DFT results

monoclinic ordered Ga$_{0.75}$Al$_{0.25}$N (Cm, monoclinic) by GGA-PBEsol -> volume 11.1 Å³ per atom
GeWO5 (Pm), at 12 GPa by GGA-PBE -> volume 12.1 Å³ per atom
tetragonal ordered Ga$_{0.2}$Sc$_{0.8}$N (I4/m, tetragonal) by PET-MAD-S 1.6 (machine-learned potential) -> volume 11.0 Å³ per atom
rock-salt silver bromide (Fm$\bar{3}$m, cubic), initial structure: P21/m by PET-OMAD-S (machine-learned potential) -> volume 22.9 Å³ per atom; vs experiment: volume 24.07 Å³/atom (diffraction)
tetragonal ordered Cd$_{0.5}$Hg$_{0.5}$O (P4/mmm, tetragonal) by GGA-PBEsol -> volume 13.7 Å³ per atom; vs experiment: Cd0.5Hg0.5O (C2/m): volume 15.04 Å³/atom (diffraction)
PbTi3O8 (Cmmm) by GGA-PBEsol -> volume 11.2 Å³ per atom
trigonal Sc$_2$TaNbN$_4$ (scandium tantalum niobium nitride) (P3m1, trigonal) by GGA-PBE -> volume 11.0 Å³ per atom
hexagonal Fe-Co compound Fe$_7$Co (P$\bar{6}$m2, hexagonal), P = 4 GPa by LDA+SOC -> volume 9.4 Å³ per atom